How well do first-principles methods describe corderoite (Hg3S2Cl2)?

Density
- measured: 6.827 g/cm³ (corderoite, from X-ray cell)
- measured: 6.845 g/cm³ (corderoite, calculated from X-ray cell)
- calculated, r2SCAN+rVV10: 6.85 g/cm³
- calculated, HSE06+D3: 6.95 g/cm³

Volume
- measured: 25.60 Å³/atom (diffraction)
- calculated, HSE06+D3: 25.14 Å³/atom
- calculated, r2SCAN+rVV10: 25.53 Å³/atom

Band gap
- measured: 2.56 eV (indirect)
- measured: 3.2 eV (optical gap)
- calculated, HSE06+D3: 3.11 eV
- calculated, G0W0 with spin-orbit coupling: 3.58 eV
- calculated, DD-r2SCANH with spin-orbit coupling: 3.74 eV
- calculated, r2SCAN+rVV10: 2.43 eV
- calculated, GW (G0W0 from HSE06): 3.90 eV
- calculated, HSE06: 3.15 eV
- calculated, DD-RSH-CAM with spin-orbit coupling: 3.91 eV